DFT results

compound & space group & experimental value & functional & volume [Å³ per atom] \\
\hline
Gd4CrOS6 & Cc & - & DFT (r2SCAN) & 20.0 \\
La2MnTaN5 & Cmc21 & - & DFT (r2SCAN) & 13.8 \\
Y5Sc2 & C2/c & - & DFT (r2SCAN) & 31.1 \\
Ca(SH)I & P63mc & - & r2SCAN+rVV10 & 26.9 \\
Fe5Co2 & C2/m & - & DFT (r2SCAN) & 11.5 \\
LaY3Ru & P-1 & - & DFT (r2SCAN) & 30.9 \\
PdInGa2 & Cmcm & - & DFT (r2SCAN) & 18.1 \\
Y3NiRu2 & P4/mmm & - & DFT (r2SCAN) & 19.4 \\
ScHf2Co3 & P-3m1 & - & DFT (r2SCAN) & 15.7 \\
Ca2RhIrSi2 & Ibam & - & DFT (r2SCAN) & 19.6 \\
Sr2Mo3As3 & P-6m2 & - & DFT (r2SCAN) & 22.6 \\
PdIn4 & I4/mmm & - & DFT (r2SCAN) & 24.6 \\
CaCu2ZnSi & Imm2 & - & DFT (r2SCAN) & 16.8 \\
Pb3(BO3)2 & C2/m & - & r2SCAN+rVV10 & 14.8 \\
Sc5Ru4Au & P4/mmm & - & DFT (r2SCAN) & 16.8 \\
LiBaTaS4 & P21/m & - & r2SCAN+rVV10 & 25.6 \\
Zr2Ti5Ni2Al & P4/mbm & - & DFT (r2SCAN) & 17.1 \\
Mg8Pd & I4/mmm & - & DFT (r2SCAN) & 20.6 \\
KV3O7 & C2/m & - & r2SCAN+U & 13.0 \\
Sc5Ru3 & P63/mcm & - & DFT (r2SCAN) & 18.8 \\
C4H5GdN2O7S & P21/c & volume 10.60 Å³/atom (293 K, diffraction) & r2SCAN+rVV10 & 10.4 \\
Ag4ZrF10 & I4/m & - & DFT (r2SCAN) & 13.4 \\
LaY2Ru & Cmcm & - & DFT (r2SCAN) & 28.7 \\
BaLaAgS3 & Cmcm & - & r2SCAN+rVV10 & 25.9 \\
Ba6Gd2W3O18 & R-3m & - & DFT (r2SCAN) & 15.1 \\
Sr4GaAl & P4/mmm & - & DFT (r2SCAN) & 38.3 \\
CaYAgTe3 & P21/m & - & r2SCAN+rVV10 & 29.7 \\
Rb2SmYTe4 & P2/m & - & r2SCAN+rVV10 & 37.4 \\
Na3Sc2(PO4)3 & Cc & volume 13.03 Å³/atom (diffraction) & DFT (r2SCAN) & 13.1 \\
TbTmS4 & Cm & - & DFT (r2SCAN) & 22.5 \\
La2FeNiSi4 & Amm2 & - & DFT (r2SCAN) & 18.3 \\
BaNiIn4 & Pmma & - & DFT (r2SCAN) & 25.6 \\